Computed values

Q: What does DFT-PBEsol give for tetragonal Al4CuNi2Pt (space group No. 99)?
A: The mean atomic volume is 13 Å3/atom.

Q: What does MACE-MPA-0 (machine-learned potential) give for YGaO3 (space group Pm-3m)?
A: The B0 is 189 GPa.

Q: What does DFT-HSE06 give for tetragonal GaIn4N5 (space group No. 87) (+0.8% uniaxial strain parallel to [100])?
A: The calculated minimum vertical band gap is 2.116 eV, the elastic strain energy is 0.506 meV/atom and the σ (uniaxial, tension positive) is 1.863 GPa.
In the lab, Ga0.2In0.8N (alloy, P63mc) shows a band gap of 0.98 eV (film, 10 K, photoluminescence).

Task: estimate the DFT-r2SCAN result for tetragonal barium metatitanate (space group No. 87).
Answer: harmonic mean of the directional hole effective masses 2.243 m0

Task: estimate the DFT-PBEsol result for cubic Ir3Ge (space group No. 221).
Answer: elastic stiffness constant C44 162.4 GPa, ν (Hill average) 0.318, polycrystalline longitudinal elastic wave velocity vl 5.021 km/s, vt (polycrystal) 2.594 km/s and Debye temperature from elastic constants 357.1 K

Q: What does EAM (force field) give for fcc copper?
A: The Voigt–Reuss–Hill shear modulus is 47.95 GPa, the polycrystalline Young's modulus (Hill) is 128.9 GPa, the elastic stiffness constant C11 is 170.0 GPa, the elastic stiffness constant C12 is 121.8 GPa, the elastic stiffness constant C44 is 75.80 GPa and the ν (Hill average) is 0.344.
When it is measured, the shear modulus is 48 GPa (polycrystal, 293 K), the Young's modulus is 120 GPa (hard drawn), the C11 is 168 GPa (fcc, single crystal, 298 K), the C12 is 122.1 GPa (fcc), the C44 is 75.7 GPa (fcc) and the Poisson's ratio is 0.355 (polycrystal, 99.9% pure).

Task: estimate the DFT-HSE06 result for orthorhombic Sn2PdNiO8 (space group No. 44) (remark: doubtful).
Answer: calculated minimum vertical band gap 1.186 eV

Q: What does DFT-r2SCAN give for YGe2 (space group I41/amd) (on the lattice of YSi2)?
A: The DOS within ~0.2 eV of EF is 0.350 states/eV per atom.

Q: What does DFT (LDA) give for rhombohedral HfAg2TeO6 (space group No. 146) (remark: doubtful: it includes the strain energy of another functional's geometry)?
A: The formation energy is -1.7 eV per atom.

Task: estimate the DFT-r2SCAN result for tetragonal Ga2PdCo2IrMn2 (space group No. 115) (+1.2% (001) biaxial strain).
Answer: calculated E_gap 0.0 eV

Q: What does DFT-PBEsol give for tetragonal InRh2Mn (space group No. 123) (+1% (001) biaxial strain)?
A: The magnetic moment is 1.1 μB/atom.

Task: estimate the DFT (LDA) result for monoclinic SbS2 (space group No. 12) (relaxed from C2) (remark: doubtful: it includes the strain energy of another functional's geometry).
Answer: formation energy -0.3 eV per atom

Q: What does TASK give for monoclinic WRuO5 (space group No. 15) (lattice parameters set to TaWO5 values)?
A: The calculated E_gap is 0.0 eV.

Task: estimate the rVV10 result for triclinic C6H23N3NiO7Te (space group No. 2).
Answer: me* 2.76 m0

Task: estimate the r²SCAN+rVV10 result for monoclinic Pt2SnSe6 (space group No. 12).
Answer: formation energy -0.5 eV per atom

Q: What does GLLB-SC give for K2NiF4-type calcium orthosilicate?
A: The calculated minimum vertical band gap is 8.725 eV.

Task: estimate the vdW-DF result for orthorhombic HgCd2S2Se (space group No. 44) (remark: doubtful: the gap is so narrow that the bands may be inverted).
Answer: me* 0.04 m0

Q: What does DFT-PBEsol give for tetragonal CrSrO2 (space group No. 123) (remark: not the ground state)?
A: The mass per unit volume is 5.371 g cm⁻³, the average nearest-neighbor distance is 2.108 Å, the a-axis lattice constant is 3.874 Å, the c-axis length is 3.535 Å and the Cr-site bond length averaged over the 4 nearest neighbours is 1.937 Å.

Q: What does DFT-HSE06 give for orthorhombic ZrAg2Rb2Se4 (space group No. 21)?
A: The mean atomic volume is 31 Å3/atom.

Q: What does DFT-HSE06 give for monoclinic BeCd3S2Te2 (space group No. 6) (-1.5% (001) biaxial strain)?
A: The calculated minimum vertical band gap is 1.229 eV, the harmonic mean of the directional hole effective masses is 0.315 m0, the elastic strain energy is 3.984 meV/atom and the ⟨σ∥⟩ (tension positive) is -1.459 GPa.

Task: estimate the DFT-PBEsol result for tetragonal GaLu4In3 (space group No. 123).
Answer: DOS within ~0.2 eV of EF 0.707 states/eV per atom

Q: What does DFT (LDA) give for monoclinic PtSnS2Te2 (space group No. 10) (+1.2% (001) biaxial strain)?
A: The DOS within ~0.2 eV of EF is 0.279 states/eV per atom, the elastic strain energy is 1.385 meV/atom and the ⟨σ∥⟩ (tension positive) is 0.964 GPa.

Q: What does DFT-PBEsol give for Pb3O4 (space group P42/mbc) (-3.6% uniaxial strain along [110])?
A: The harmonic mean of the directional hole effective masses is 0.977 m0, the elastic strain energy is 5.337 meV/atom and the σ (uniaxial, tension positive) is -2.385 GPa.

Task: estimate the BLYP result for trigonal AlGeSb (space group No. 164).
Answer: calculated E_gap 0.0 eV

Q: What does DFT-r2SCAN give for orthorhombic SnCdPb2Te4 (space group No. 66)?
A: The mean atomic volume is 32 Å3/atom.

Task: estimate the WC result for hexagonal HgCuAgY3Al3 (space group No. 174).
Answer: DOS within ~0.2 eV of EF 0.493 states/eV per atom

Task: estimate the PET-OMAD-S (machine-learned potential) result for tetragonal HgZnCuBTe4 (space group No. 82).
Answer: elastic stiffness constant C44 31.07 GPa, ν (Hill average) 0.318, polycrystalline longitudinal elastic wave velocity vl 3.592 km/s, vt (polycrystal) 1.855 km/s and Debye temperature from elastic constants 209.4 K

Q: What does DFT-PBEsol give for LuGaO3 (space group C2/m)?
A: The formation energy is -2.7 eV per atom.

Q: What does DFT-PBEsol give for tetragonal Hg2SiSe4 (space group No. 121)?
A: The calculated minimum vertical band gap is 0.764 eV.

Task: estimate the rev-vdW-DF2 result for tetragonal Cu4CaAs2 (space group No. 136) (remark: doubtful: it includes the strain energy of another functional's geometry).
Answer: formation energy -0.4 eV per atom

Q: What does DFT-PBEsol give for monoclinic Al3GaZn2O8 (space group No. 8) (lattice parameters set to Zn2InAl3O8 values)?
A: The calculated minimum vertical band gap is 2.065 eV.

Task: estimate the HSE06+D3(BJ) result for monoclinic C6H8N2O2 (space group No. 14) (at 2 GPa).
Answer: me* 2.24 m0